Simulation summary

According to r²SCAN, ZrP2O7 in Pnnm has a volume of 15.7 Å³/atom. Experiment gives ZrP2O7 (Pbca) a volume of 14.01 Å³/atom (diffraction).
According to r2SCANh, Ag40ScSb7S32 in Cm has a volume of 21.3 Å³/atom.
According to r²SCAN, CaCuZnGe2 in I-4m2 has a volume of 18.0 Å³/atom.
According to r²SCAN, Hf4ZrC4 in I4/m, #87 has a formation energy of -0.99 eV/atom.